According to PBE, a slab model of the (0001) surface of titanium (Ti) (thickness of about 14 Å, with substitution of the outermost Ti by Ag) has a work function of 3.74 eV.

According to HSE06@PBE, a β-silicon carbide(110) slab (d_slab = 6.2 Å, hydrogen termination) has an electron affinity of 2.34 eV.

At the r²SCAN level, a CHfNZr(11-20) slab (No. 160) (film 9.8 angstroms in thickness) shows a density of states within about 0.2 eV of the Fermi level of 0.360 states/eV per atom.

At the PBEsol level, an alpha-vanadium(V) oxide(010) slab (No. 59) (film 5.8 angstroms in thickness) shows a mean distance to the nearest neighbour of 1.695 Å, a distance between the film's outermost nuclei of 4.383 Å and a shortest distance between two atoms of 1.591 Å.

At the PBE level, B substituting for Si (site 4 of 8) in SnGe3Si8 (P3m1) (1 in 24) shows a lattice constant a of 3.945 Å, a lattice constant c of 19.42 Å, a mean distance from the doped site to its 4 nearest neighbours of 2.111 Å and a change in volume per atom of -2.659 %.

At the PET-MAD-S 1.6 (machine-learned potential) level, lanthanum yttrium ruthenium silicide (LaYRu6Si4) (No. 191) shows a highest zone-centre vibration of the computed cell of 436.3 cm⁻¹.

According to r2SCAN+D3(BJ)-ATM, yttrium tantalate (YTaO4) (No. 4) has a mean electron mass of 1.41 electron masses.

At the rev-vdW-DF2 level, a neutral W-on-S antisite (next to 1 Mo and 2 W) in W3MoS4Se4 (Pmm2) (24-atom cell) shows a net spin moment of the cell of 2.001 μB and a largest spin moment on one atom of 1.229 μB.

According to LAK, the (100) surface of In5As2Sb3 (I-4m2) (4.6 Å film) has an electron affinity of 3.81 eV.

At the PET-OMat-S (machine-learned potential) level, a (001)-oriented surface of molybdenum chromium silicide (MoCrSi2) (No. 4) (film 9.4 angstroms in thickness) shows a surface energy of 2.14 J/m².

At the PBE level, a neutral Zn interstitial in Mg2ZnS3 (Immm) (30-atom cell, from the pure elements) shows a defect formation energy of 2.31 eV.

At the PBEsol level, platinum lead oxide (Pt2PbO4) (No. 2) (remark: doubtful) shows a density of states within about 0.4 eV of the Fermi level of 0.305 states/eV per atom.

According to PBE, a (11-20)-oriented surface of hafnium tungsten nitride (HfWN2) (No. 187) (film 3.7 angstroms in thickness) has a work function of 3.07 eV.

At the PBEsol level, a MgPbSSe(11-20) slab (No. 160) (film 6.1 angstroms in thickness) shows an ionization potential of 4.52 eV.

According to r2SCAN+D4, a 2D form of boron nitride (BN) has an ionization potential of 6.04 eV.

According to PBEsol, spinel Cr2CuSe4 has a density of states within about 0.4 eV of the Fermi level of 0.313 states/eV per atom, a spin polarisation near the Fermi level of 66.75 % and a largest spin moment on one atom of 3.042 μB. Experimentally, Cr2CuSe4 (Fd-3m) has an ordered moment of 2.81 μB (for Cr, neutron diffraction).